* FeSi₂ (P4₂/mnm): optPBE-vdW volume per atom 15.1 Å³/atom; vs observed: FeSi2 (P4/mmm): volume = 12.47 Å³/atom (diffraction)